Within DFT-PBE, 2H-GaSb (remark: doubtful) is found to have a bulk elastic modulus of 40 GPa. In the lab, GaSb (zincblende, F-43m) shows a bulk modulus of 56 GPa. Within DFT-PBEsol, HfZrC2 (space group P4/mmm) is found to have a bulk elastic modulus of 246 GPa. β′-ZnAg was studied in PET-OMat-S (machine-learned potential), where its bulk elastic modulus equals 86 GPa. C15 ScAl2 (space group Fd-3m) was studied in MACE-MPA-0 (machine-learned potential), where its bulk elastic modulus equals 98 GPa. Within MEAM (force field), α-Ti (space group P63/mmc) is found to have a bulk elastic modulus of 110 GPa. In experiments on Ti (P63/mmc), the bulk modulus is 114 GPa (hcp alpha phase, compression experiment). K5Sr2As3 (space group I4/mmm) was studied in MACE-MPA-0 (machine-learned potential), where its bulk elastic modulus equals 18 GPa. Within DFT (LDA), MnZn (space group Pm-3m) is found to have a bulk elastic modulus of 167 GPa. InSe (space group P6_3/mmc) was studied in PBE+D3(BJ), where its bulk elastic modulus equals 54 GPa. Experimentally, InSe (R3m) has a bulk modulus of 34.6 GPa (the Reuss average, a lower bound, from the elastic constants). Within revPBE+D3(BJ)-ATM, ScPO4 (space group I-4) is found to have a bulk elastic modulus of 9 GPa. Within DFT (LDA), chalcopyrite MgSiAs2 is found to have a bulk elastic modulus of 65 GPa. Within MACE-MPA-0 (machine-learned potential), HfZr2S6 (space group P-3m1) is found to have a bulk elastic modulus of 84 GPa. Within DFT-PBEsol, cubic ZrO is found to have a bulk elastic modulus of 222 GPa.